When CuGaOTe (P3m1) (at 3 GPa) is calculated with GGA-PBE, the atomic volume is 18.7 Å³/atom.
We ran LDA on Ge and found that its atomic volume is 21.9 Å³/atom. When it is measured, the volume is 22.63 Å³/atom (diffraction).
When ZnTaO3 (Pm-3m) is calculated with GGA-PBE, the atomic volume is 12.7 Å³/atom.
We ran MACE-MPA-0+D3(BJ) (machine-learned potential) on Al2NP (P-6m2) (remark: doubtful: it relaxed to a cell whose proportions differ from the given one's by over 8%) and found that its atomic volume is 17.0 Å³/atom.
We ran PW91 on NiSb (F-43m) and found that its atomic volume is 23.1 Å³/atom. Measurements on NiSb (P63/mmc) find a volume of 17.28 Å³/atom (diffraction).
We ran PET-OMat-S (machine-learned potential) on Ca2OF2 (Cmmm) (remark: doubtful: it relaxed to a cell whose proportions differ from the given one's by over 8%) and found that its atomic volume is 15.7 Å³/atom.
When Ti3C2Si (P6_3/mmc) (-1.6% biaxial strain in the (0001) plane) is calculated with GGA-PBEsol, the atomic volume is 11.5 Å³/atom. In experiments on unstrained Ti3C2Si (P63/mmc), the volume is 12.06 Å³/atom (diffraction).
We ran MACE-MPA-0 (machine-learned potential) on Mg2GeSnO6 (Cc) and found that its atomic volume is 13.2 Å³/atom.
We ran GGA-PBE on C15 TaCo2 (Fd-3m) (+2.4% uniaxial strain along [001]) and found that its atomic volume is 12.8 Å³/atom. Experiment gives unstrained TaCo2 (Fd-3m) a volume of 12.59 Å³/atom (diffraction).
When VN (F-43m) is calculated with r²SCAN, the atomic volume is 10.7 Å³/atom. Measurements on VN (Fm-3m) find a volume of 8.82 Å³/atom (293 K, diffraction).
When WMoS2Te2 (P-6m2) (+1.6% biaxial strain in the (10-10) plane) is calculated with LDA, the atomic volume is 20.6 Å³/atom.
When Na3LiS4 (P-3m1) (+2.4% biaxial strain in the (0001) plane) is calculated with SevenNet-l3i5+D3(BJ) (machine-learned potential), the atomic volume is 20.1 Å³/atom.